| Formula | Space group | System | experiment | Functional | Remark | Valence band maximum below the vacuum level [eV] |
|---|---|---|---|---|---|---|
| In2AlP3 | Cm | (010) surface, 18.3 Å film | - | HSE06 | - | 5.77 |
| Ba2Zn2PAsO (010) | Cm, No. 8 | d_slab = 10.1 Å | - | GGA-PBEsol | - | 3.80 |
| WMoSSe3 | Pm, No. 6 | freestanding sheet, 2 monolayers | - | r²SCAN | doubtful | 5.59 |
| caesium lead bromide (100) | Cmcm, No. 63 | d_slab = 6.7 Å | CsPbBr3 (orthorhombic perovskite, Pnma): ionisation energy 6.53 eV (film, UPS with fitted band onset) | r²SCAN | - | 4.68 |
| calcium nitride fluoride (001) | Fd-3m, No. 227 | d_slab = 4.9 Å | - | r²SCAN | - | 2.85 |
| MgBeSn2As4 (100) | I-4, No. 82 | d_slab = 11.6 Å | - | HISS | - | 5.08 |
| Sb2Te5 | C2/m, No. 12 | freestanding sheet, 2 monolayers | - | LDA | - | 5.24 |
| RbCl3 (100) | P-1, No. 2 | d_slab = 11.0 Å | - | GGA-PBEsol | - | 6.82 |
| potassium hexafluorobromate(V) | R-3m, No. 166 | (11-20) surface, d_slab = 7.7 Å | - | GGA-PBEsol | - | 8.51 |
| BeCu2I4 (101) | I-42m, No. 121 | d_slab = 10.5 Å | - | HSE06 | - | 6.24 |
| Hf2PtSe4Te2 | - | neutral Te on the Se site (TeSe) (site 2 of 4) in a sheet, 27-atom simulation cell | - | WC | - | 4.82 |
| Sc2V2O7 (010) | C2/m, No. 12 | d_slab = 13.3 Å | - | HSE06 | doubtful | 4.61 |
| Sr2CaI6 | - | S incorporated on the I sublattice (SI) (next to 2 Ca and 1 Sr) in a sheet, substituted fraction x = 1/18 | - | r2SCAN+rVV10 | - | 6.86 |
| GeSi3 | Pmmn | (100) surface, 7.8 Å film, hydrogen-capped | - | GGA-PBEsol | - | 4.65 |
| Sr4PbSe5 | I4/m | (100) surface, 19.6 Å film | - | BEEF-vdW | - | 4.60 |
| CrPS3Te | - | Co incorporated on the Cr sublattice (CoCr) in a sheet, substituted fraction x = 1/6 | - | LDA | - | 5.62 |
| ilmenite-type zinc tin trioxide (10-11) | - | d_slab = 13.1 Å | - | HSE06 | - | 7.89 |
| RhNbO4 | P2/c | (010) surface, 17.1 Å film | - | GGA-PBEsol | - | 6.33 |
| Sr2HgAsSb (010) | Cmc21, No. 36 | d_slab = 16.7 Å | - | HSE06 | - | 2.88 |
| UBi2O6 | P-3m1 | (11-20) surface, 7.7 Å film | - | HSE06 | - | 6.00 |
| Ga3NAsSb (010) | Cm, No. 8 | d_slab = 7.6 Å | - | HSE06 | - | 5.31 |
| TiS2 | C2/m | sheet, 4 layers | - | r²SCAN | - | 6.04 |
| Sr5N2S2 | C2/m | (010) surface, 4.9 Å film | - | GGA-PBEsol | - | 3.13 |
| TlAsS2 | P-1, No. 2 | freestanding sheet, 2 monolayers | - | r2SCAN+rVV10 | - | 5.05 |